| Compound | Space group | Case | Method | Result | experimental value |
|---|---|---|---|---|---|
| lithium aluminum sulfate (LiAl(SO₄)₂) | C2/m, monoclinic | - | r2SCAN, of the electrons alone, at long wavelengths | refractive index 1.584; birefringence 0.029 | - |
| Ba₃Al₂Si₂ | Immm, orthorhombic | pair: Al Si | PET-MAD scaled to r2SCAN, in a cluster expansion on structures that the potential relaxed and DFT didn't | disordering temperature by a learned potential's cluster expansion, scaled to DFT 1450 K; share of antisites at 1000 K by a learned potential's cluster expansion, scaled to DFT 8.0 %; ordering energy by a learned potential's cluster expansion, scaled to DFT 59 meV per atom | - |
| Ag₂HgZn | P4/mmm, tetragonal | - | PBEsol | logarithmic mean energy of the phonons that couple 7.0 meV; London penetration depth without defects 29 nm; coherence length without defects 10075 nm; product of λ and the phonons' mean square energy 40 meV² | - |
| Cu₃I₂Cl | Imm2, orthorhombic | - | HSE06 | theoretical band gap 2.47 eV | - |
| barium sulfide (BaS) | P6₃/mmc, hexagonal | - | HSE06 | theoretical band gap 2.85 eV | BaS (phase not stated): band gap 3.81 eV (2 K, indirect, X-Γ) |
| 1T-Sc₂CCl₂ | - | - | r2SCAN+rVV10 | density 3.18 g/cm³; energy above competing phases -59 meV/atom; cohesive energy 5.63 eV/atom | - |
| CaBe₂As₂ | P-3m1, trigonal | temperature: 300, grain: 50 | r2SCAN+rVV10 | lattice thermal conductivity in its best direction at 300 K by the Boltzmann equation in r2SCAN 34.21 W/(m K); mean lattice thermal conductivity with one isotope of each element at 300 K by the Boltzmann equation in r2SCAN 29.03 W/(m K); share of the heat-carrying phonons' scattering that is by four-phonon collisions at 300 K by the Boltzmann equation in r2SCAN 12 %; free path beyond which half of the heat is carried at 300 K by the Boltzmann equation in r2SCAN 57.5 nm; share of the lattice thermal conductivity in r2SCAN with dispersion forces at 300 K that is left in grains of 50 nm 46 % | - |
| ScHfI₆ | R-3, rhombohedral | - | r2SCAN+rVV10 | ratio of the highest to the middle plasma frequency 9.8 | - |
| BaAg | Pnma | - | r2SCAN | volume 36.1 Å³/atom | volume 35.86 Å³/atom (diffraction) |
| CsNa2As | Fm-3m | - | r2SCAN+rVV10 | theoretical Kane energy of the transition across the least direct gap 8.02 eV; theoretical height of the onset of absorption above the band gap 0.05 eV | - |
| Rb₂PbGeBr₆ | Pc, monoclinic | - | r2SCAN | electronic permittivity 3.82; lowest optical vibration at Γ 20 cm⁻¹; highest vibration at Γ, with the longitudinal shift 217 cm⁻¹ | - |
| CrSiP | C2/m, monoclinic | - | r2SCAN | highest vibration at Γ, without the longitudinal shift 520 cm⁻¹; lowest optical vibration 192 cm⁻¹; root-mean-square frequency of the vibrations 302 cm⁻¹ | - |